Computed values

LiCdGa2 (P2/m) | MACE-MPA-0 (machine-learned potential) (remark: without LO-TO splitting) | top zone-centre optical mode 296 cm⁻¹
platinum diselenide (PtSe2), free-standing 2D crystal, +1% uniaxial strain in its plane, at right angles to a shortest lattice vector | GFN1-xTB (tight binding) (remark: without LO-TO splitting) | top zone-centre optical mode 218 cm⁻¹
orthorhombic ruthenium nickel germanide RuNiGe2 (Pmc21) | PET-OMat-S (machine-learned potential) (remark: without LO-TO splitting) | top zone-centre optical mode 273 cm⁻¹
wurtzite aluminum antimonide, -1.5% uniaxial strain along [0001] | revPBE+D3(BJ) (remark: without LO-TO splitting) | top zone-centre optical mode 341 cm⁻¹ [experimental value: unstrained AlSb (F-43m): highest zone-centre phonon 319 cm⁻¹ (infrared reststrahlen reflectivity)]
trigonal SnMgSeTe (P3m1) | PET-MAD-S 1.6 (machine-learned potential) (remark: without LO-TO splitting) | top zone-centre optical mode 239 cm⁻¹
SrO (P4/nmm) | PBE+D3(BJ) (remark: without LO-TO splitting) | top zone-centre optical mode 373 cm⁻¹ [experimental value: SrO (Fm-3m): highest zone-centre phonon 224 cm⁻¹]
alpha-tungsten trioxide (P4/ncc), at 2 GPa | PET-OMat-S (machine-learned potential) (remark: without LO-TO splitting) | top zone-centre optical mode 1023 cm⁻¹
rhombohedral bismuth iron aluminum oxide Bi2FeAlO6 (R3) | MACE-MPA-0 (machine-learned potential) (remark: without LO-TO splitting) | top zone-centre optical mode 616 cm⁻¹
wurtzite gallium nitride (P63mc) | PBEsol (remark: without LO-TO splitting) | top zone-centre optical mode 680 cm⁻¹ [experimental value: highest zone-centre phonon 692 cm⁻¹ (300 K, inelastic x-ray scattering)]
tetragonal Ge3C (P-4m2) | PBE (remark: without LO-TO splitting) | top zone-centre optical mode 529 cm⁻¹
B1 tantalum carbide | LDA (remark: doubtful; without LO-TO splitting) | top zone-centre optical mode 569 cm⁻¹
MgCdHgS3 (P3m1) | PET-OMAD-S (machine-learned potential) (remark: without LO-TO splitting) | top zone-centre optical mode 344 cm⁻¹